MEAM (force field) gives hexagonal close-packed Ti ([0001]–[1-100] shear strain: +5.4%) (remark: without LO-TO splitting) a highest phonon wavenumber at q = 0 (without LO–TO splitting) of 262 1/cm. GGA-PBE gives cubic HfO2 [Fm-3m] (at 3 GPa) a directionally averaged hole effective mass (harmonic mean) of 0.734 m0. PBE+D3(BJ) gives Sn2PtS5Se [P3m1, no. 156] an E_form of -0.5 eV atom⁻¹. GGA-PBEsol gives B2Te5 [I4/m, no. 87] (remark: without LO-TO splitting) a highest phonon wavenumber at q = 0 (without LO–TO splitting) of 633 1/cm. GGA-PBE predicts that Y2HfTiO7 [Cm] (-1% biaxial strain in the (010) plane) has a volume per atom of 16 Å^3/atom. r²SCAN predicts that Rh3Ge2Se2 [R-3m] has a DOS within ~0.2 eV of EF of 0.370 states/eV per atom, a Hill-averaged shear modulus GH of 57.91 GPa, a modulus of elasticity (Hill average) of 149.5 GPa, a c11 of 198.5 GPa, a c12 of 76.79 GPa and a c13 of 75.99 GPa. PET-OMat-S (machine-learned potential) predicts that CoPb [Pm-3m, no. 221] (lattice parameters set to CoSn values) has an incompressibility of 152 GPa. PBE+D3(BJ) predicts that ScAuH2F2 [R3m, no. 160] (P = 4.5 GPa) has a volume per atom of 12 Å^3/atom. GGA-PBEsol predicts that Sc5In2GaN8 [Cm, no. 8] has an E_form of -1.2 eV atom⁻¹. rev-vdW-DF2 gives GeBiSbSe4 [R3m] a volume per atom of 25 Å^3/atom. r²SCAN gives La7Pd3 [P63mc] a volume per atom of 31 Å^3/atom. Experiment gives BN (hexagonal, P63/mmc) a formation enthalpy of -59.97 kcal/mol (298 K, fluorine combustion calorimetry). r²SCAN gives rock-salt BN (remark: doubtful: it includes the strain energy of another functional's geometry) an E_form of 0.6 eV atom⁻¹. PET-MAD-S 1.6 (machine-learned potential) gives Hf3Ge3N8 [R3, no. 146] a c44 of 44.40 GPa, a polycrystalline Poisson's ratio ν (Hill average) of 0.428, a polycrystalline longitudinal elastic wave velocity vl of 4.932 km s⁻¹, a transverse sound velocity vt of the polycrystalline aggregate of 1.750 km s⁻¹ and a Debye temperature (elastic) of 250.1 K. GGA-PBEsol gives MgZnW2O8 [P2] (+2.4% uniaxial strain along [001], other dimensions held) an E_strain of 4.952 meV per atom and a stress along the uniaxial loading direction (positive for tension) of 6.402 GPa. GGA-PBE gives ScTaO4 [C2/c, no. 15] an E_form of -3.2 eV atom⁻¹. GGA-PBE gives SbAuS3 [C2/c, no. 15] a volumetric mass density of 5.834 g/cc, an average nearest-neighbor distance of 2.448 Å, a lattice parameter a of 5.501 Å, a lattice parameter b of 11.69 Å, a lattice constant c of 7.565 Å and an interaxial angle β in the conventional cell of 103.8 deg. GGA-PBEsol gives ScPb2NbO6 [P4/mmm, no. 123] a lowest optical phonon frequency at Γ (imaginary shown as negative) of -196.5 1/cm. Experiment gives Na4HgP2 (R-3m) a volume of 26.32 Å³/atom (diffraction). PET-OMAD-S (machine-learned potential) predicts that Na4HgP2 [R-3m, no. 166] has a volume per atom of 26 Å^3/atom. r²SCAN gives CdSc2Te4 [I-4, no. 82] a volume per atom of 37 Å^3/atom. GGA-PBEsol gives CuPt-ordered Ga2AsSb [R3m] (at 6 GPa) a DOS within ~0.2 eV of EF of 0.017 states/eV per atom. GGA-PBEsol gives RuIr [Cmmm, no. 65] a DOS within ~0.2 eV of EF of 1.575 states/eV per atom, a Fermi-surface average of vF of 4.587 10⁵ m/s, a spin polarization around the Fermi energy of -21.86 % and a maximum local spin moment of 0.572 Bohr magnetons. GGA-PBEsol predicts that Pd3Ni4 [R3m, no. 160] (ferromagnetic) has a magnetic moment per atom of 0.5 Bohr magnetons per atom. LDA gives a sheet of GaS (remark: without LO-TO splitting) a highest phonon wavenumber at q = 0 (without LO–TO splitting) of 374 1/cm. As measured, unstrained NiAs (P63/mmc) has a volume of 14.07 Å³/atom (diffraction). SevenNet-0 (machine-learned potential) predicts that nickeline (NiAs) (-2.4% biaxial strain parallel to (0001)) has a volume per atom of 14 Å^3/atom. Experimentally, unstrained In2O3 (bcc, Ia-3) has a density of 7.18 g/cm³. GGA-PBE gives Rh2O3(III)-type In2O3 (-3% biaxial strain parallel to (001)) a lattice parameter a of 5.421 Å, a lattice parameter b of 5.605 Å, a lattice constant c of 16.75 Å, a volumetric mass density of 7.247 g/cc, an average nearest-neighbor distance of 2.126 Å and a shortest O–X distance (X in the first shell) of 2.113 Å. PET-OMat-S (machine-learned potential) gives ordered GeS0.75Se0.25 [R-3m, no. 166] (P = 1.5 GPa) a volume per atom of 20 Å^3/atom. SevenNet-0 (machine-learned potential) predicts that Pb2SnTiSe6 [Pmm2] (remark: without LO-TO splitting) has a highest phonon wavenumber at q = 0 (without LO–TO splitting) of 382 1/cm. GGA-PBE gives Pt3Ni3Al2 [Pmmm] (+0.8% biaxial strain in the (001) plane) a volume per atom of 13 Å^3/atom. revPBE predicts that GaAl3B2N6 [P3m1, no. 156] has a calculated min. direct gap of 3.643 eV. rev-vdW-DF2 gives ordered W0.5Mo0.5Te2 [Cm, no. 8] (uniaxially strained by +1.6% along [010]) a calculated min. direct gap of 1.017 eV. PBEsol+D3 predicts that LuInGa2O6 [R3] (remark: doubtful) has a directionally averaged hole effective mass (harmonic mean) of 2.843 m0. GGA-PBEsol predicts that In5BN6 [Cm, no. 8] has a volume per atom of 14 Å^3/atom.